First-principles data

Q: What does PET-OMat-S (machine-learned potential) give for Ca2FeN2 [C2/m, monoclinic] (remark: not the ground state)?
A: The arithmetic mean of the Voigt and Reuss shear moduli is 37.40 GPa, the polycrystalline Young's modulus (Hill) is 95.47 GPa, the ν (Hill average) is 0.277, the polycrystalline P-wave velocity is 5.852 km s⁻¹, the S-wave velocity of the polycrystalline material is 3.252 km s⁻¹ and the θD from the mean sound velocity is 433.4 K.

Q: What does PBEsol give for BaSn3S4 [Cmmm]?
A: The arithmetic mean of the Voigt and Reuss shear moduli is 25.99 GPa, the polycrystalline Young's modulus (Hill) is 67.70 GPa, the ν (Hill average) is 0.302, the polycrystalline P-wave velocity is 4.285 km s⁻¹, the S-wave velocity of the polycrystalline material is 2.281 km s⁻¹ and the θD from the mean sound velocity is 256.7 K.

Q: What does PBEsol give for AgSnCl3 [P1, triclinic]?
A: The arithmetic mean of the Voigt and Reuss shear moduli is 2.81 GPa, the polycrystalline Young's modulus (Hill) is 7.86 GPa, the ν (Hill average) is 0.399, the polycrystalline P-wave velocity is 2.133 km s⁻¹ and the S-wave velocity of the polycrystalline material is 0.876 km s⁻¹.

Task: estimate the MACE-MPA-0 (machine-learned potential) result for ZrTaTi6 [Amm2, orthorhombic].
Answer: arithmetic mean of the Voigt and Reuss shear moduli 20.78 GPa, polycrystalline Young's modulus (Hill) 59.27 GPa, ν (Hill average) 0.426, polycrystalline P-wave velocity 5.010 km s⁻¹, S-wave velocity of the polycrystalline material 1.793 km s⁻¹ and θD from the mean sound velocity 231.6 K

Q: What does PET-OMat-S (machine-learned potential) give for cubic Mg2Ge (on the lattice of Mg2Si)?
A: The arithmetic mean of the Voigt and Reuss shear moduli is 40.36 GPa, the polycrystalline Young's modulus (Hill) is 98.27 GPa, the C11 is 114.1 GPa, the C12 is 29.93 GPa, the C44 is 39.26 GPa and the ν (Hill average) is 0.217.
In experiments on unstrained Mg2Ge (Fm-3m), the shear modulus is 46.9 GPa (single crystal, isotropic average of measured single-crystal elastic constants), the C11 is 117.9 GPa (sound velocities), the C12 is 23 GPa (single crystal, 298 K, adiabatic) and the C44 is 46.5 GPa (sound velocities).

Task: estimate the PET-OMAD-S (machine-learned potential) result for Mg4AlSe5 [I4/mmm, tetragonal].
Answer: arithmetic mean of the Voigt and Reuss shear moduli 40.12 GPa, polycrystalline Young's modulus (Hill) 98.84 GPa, C11 114.6 GPa, C12 42.21 GPa, C13 30.22 GPa and C33 118.5 GPa

Task: estimate the EAM (force field) result for MgNi2Al [P6_3/mmc, hexagonal].
Answer: arithmetic mean of the Voigt and Reuss shear moduli 13.36 GPa, polycrystalline Young's modulus (Hill) 38.40 GPa, ν (Hill average) 0.438, polycrystalline P-wave velocity 5.293 km s⁻¹, S-wave velocity of the polycrystalline material 1.764 km s⁻¹ and θD from the mean sound velocity 235.6 K

Q: What does SevenNet-0 (machine-learned potential) give for Ti2Ru2Co2ZnAl [P-4m2]?
A: The arithmetic mean of the Voigt and Reuss shear moduli is 55.04 GPa, the polycrystalline Young's modulus (Hill) is 151.3 GPa, the C11 is 283.7 GPa, the C12 is 148.1 GPa, the C13 is 174.9 GPa and the C33 is 252.0 GPa.

Q: What does MEAM (force field) give for Fe4Co5 [I4/mmm, tetragonal]?
A: The arithmetic mean of the Voigt and Reuss shear moduli is 81.09 GPa, the polycrystalline Young's modulus (Hill) is 215.3 GPa, the C11 is 249.9 GPa, the C12 is 189.8 GPa, the C13 is 186.2 GPa and the C33 is 247.5 GPa.

Task: estimate the SevenNet-0 (machine-learned potential) result for Pb3S2Te [P6_3mc, hexagonal] (remark: doubtful: the cell is unstable against strain in DFT).
Answer: arithmetic mean of the Voigt and Reuss shear moduli 2.49 GPa, polycrystalline Young's modulus (Hill) 7.27 GPa, C11 34.17 GPa, C12 33.49 GPa, C13 22.88 GPa and C33 38.70 GPa

Q: What does SevenNet-l3i5 (machine-learned potential) give for BaPtBiO6 [P-31m]?
A: The arithmetic mean of the Voigt and Reuss shear moduli is 31.18 GPa, the polycrystalline Young's modulus (Hill) is 82.51 GPa, the maximum phonon frequency at Γ (simulation cell) is 589.5 cm⁻¹, the total energy with respect to the P312-ordered phase is 36.24 meV per atom, the ν (Hill average) is 0.323 and the polycrystalline P-wave velocity is 4.140 km s⁻¹.

Q: What does r²SCAN give for ZnPo [P6_3mc, hexagonal]?
A: The arithmetic mean of the Voigt and Reuss shear moduli is 18.95 GPa, the polycrystalline Young's modulus (Hill) is 49.38 GPa, the E − EZB is 8.72 meV per atom, the ν (Hill average) is 0.303 and the polycrystalline P-wave velocity is 3.053 km s⁻¹.